DFT results

Within revPBE, WTiO₄ in Cmmm is found to have a wavenumber of the lowest-lying optical phonon at the Brillouin zone centre (negative if imaginary) of 145.1 cm^-1. Ga₆SbPS₄ in C2/m was studied in PBE+D3(BJ) (remark: doubtful: it includes the strain energy of another functional's geometry), where its formation energy per atom equals -0.4 eV atom⁻¹. HfSn₂GeO₈ in Pmmm was studied in DFT (LDA), where its CBM effective mass equals 0.25 m0. Within rev-vdW-DF2, ordered MoSe₀.₅Te₁.₅ in P3m1 is found to have a V/N of 24 Å^3/atom. Within DFT-r2SCAN, diamond (C) is found to have a theoretical lowest direct bandgap of 5.847 eV. In experiments on it, the smallest direct gap is 7.3 eV (diamond, 298 K). Within DFT-PBEsol, Pb₃Si₅ in Pmm2 (biaxial ε∥ = +1%, (001) plane) is found to have a theoretical band gap of 0.0 eV. Within RPBE, TiNbN₂ in P6̄m2 is found to have an electronic density of states near the Fermi level (within about 0.2 eV) of 0.462 states/eV per atom and an average band velocity magnitude at EF of 3.672 10⁵ m/s. Within PBE+D3(BJ), Mo₃VS₇Se in Cm (at a pressure of 2 GPa) is found to have a largest Se–ligand distance in the first coordination shell of 2.504 angstrom and a relative volume variation of -3.401 %. Within PET-OMAD-S (machine-learned potential), PbSnF₄ in C222₁ (biaxial ε∥ = -1%, (010) plane) is found to have an E_strain of 1.005 meV atom⁻¹ and a mean in-plane stress σ∥ (positive = tensile) of -0.934 GPa. CuPt-ordered In₀.₅Ga₀.₅Sb (biaxial ε∥ = -0.8%, (0001) plane) was studied in PBE+D3(BJ), where its V/N equals 32 Å^3/atom. BaSrTi₂O₆ in Pm (biaxial ε∥ = +0.8%, (100) plane) was studied in vdW-DF-cx, where its orientationally averaged effective hole mass (harmonic average) equals 1.171 m0. SiO2 in Fd-3m (+3.6% uniaxial strain along [001], other dimensions held) was studied in DFT-r2SCAN, where its theoretical lowest direct bandgap equals 5.902 eV. Experimentally, unstrained SiO2 (P42/mnm) has an optical gap of 8.75 eV (single crystal, 290 K, optical absorption threshold). Within PBE+U, BaCa₂Fe₆O₁₂ in P6̄ is found to have a maximum spin magnetic moment on a single atom of 4.260 Bohr magnetons. Within DFT-PBE, ScAl2N3 in Cm (on the lattice of GaAl2N3) is found to have an average distance from each atom to its closest neighbor of 1.884 angstrom and a mean distance between the scandium site and the 4 closest atoms of 2.014 angstrom. Within DFT-HSE06, ordered Hf₀.₂₅Ti₀.₇₅O₂ in Cmmm is found to have a theoretical band gap of 3.4 eV. Hg3AsSe4I in P63mc was studied in RPBE (remark: doubtful: the k-points may have missed a band edge, or a crossing of bands), where its CBM effective mass equals 0.23 m0. Within DFT-r2SCAN, CaNiP₂O₇ in P1̄ is found to have a maximum spin magnetic moment on a single atom of 1.740 Bohr magnetons. Al2O3 in R3m (+0.75% uniaxial strain along [11-20]) was studied in PET-MAD-S 1.6 (machine-learned potential), where its V/N equals 9 Å^3/atom. In the lab, unstrained Al2O3 (R-3c) shows a volume of 8.50 Å³/atom (diffraction). Within DFT-PBE, Fe3Co2Pt in Cmmm is found to have an electronic density of states near the Fermi level (within about 0.2 eV) of 0.952 states/eV per atom, a spin polarisation near the Fermi level of -71.92 % and a maximum spin magnetic moment on a single atom of 2.894 Bohr magnetons. Within PET-OMAD-S (machine-learned potential), klockmannite CuSe in P63/mmc (+1.2% biaxial strain in the (0001) plane) is found to have an E_strain of 3.317 meV atom⁻¹ and a mean in-plane stress σ∥ (positive = tensile) of 2.231 GPa. Within PBE+D3(BJ), PtMoSe₂Te₂ in P3m1 is found to have an electronic density of states near the Fermi level (within about 0.2 eV) of 0.462 states/eV per atom. Within SCAN, TaNb2C3 in Immm (remark: doubtful: it includes the strain energy of another functional's geometry) is found to have a formation energy per atom of -0.6 eV atom⁻¹. Within PBE0@PBE, Nb2O5 in Pmmn is found to have a theoretical band gap of 4.9 eV. When Nb2O5 (phase not stated) is measured, the band gap is 3.4 eV (n-type). TiCl₄ in P2/c was studied in DFT-PBE, where its theoretical band gap equals 2.4 eV. Within DFT (LDA), ScAlO₃ in R3c (biaxial ε∥ = +1.6%, (0001) plane) is found to have a lattice strain Δd/d0 of the (0001) planes of -1.296 %. rhombohedral Sb in R-3m (+1.2% biaxial strain in the (0001) plane) was studied in PET-OMat-S (machine-learned potential), where its V/N equals 32 Å^3/atom. Measurements on unstrained Sb (R-3m) find a volume of 29.99 Å³/atom (78 K, diffraction). Within PBE+U, Li4V3Cr5O16 in Cm is found to have a maximum spin magnetic moment on a single atom of 2.990 Bohr magnetons. ordered Mg₀.₅Zn₀.₅O in R3m was studied in HSE06@PBE, where its theoretical band gap equals 3.5 eV. In experiments on Mg0.5Zn0.5O (alloy, P63mc), the band gap is 4.5 eV (film). Within DFT-PBEsol, Hf₃Si₃N₈ in R3 (in the unit cell of Ge₃Si₃N₈) is found to have a theoretical band gap of 2.4 eV. Within revPBE, YInAlN₃ in P4mm (at a pressure of 3 GPa) (remark: doubtful: the gap is so narrow that the bands may be crossed or inverted) is found to have a theoretical lowest direct bandgap of 0.337 eV. PdWS₃Se in P3m1 was studied in DFT-HSE06 (remark: doubtful: the step to a band edge, which was taken from another method's bands, may not hold here), where its theoretical band gap equals 0.0 eV. Within PBE+U, Pb₂CdS₂Se in P3m1 is found to have a V/N of 26 Å^3/atom.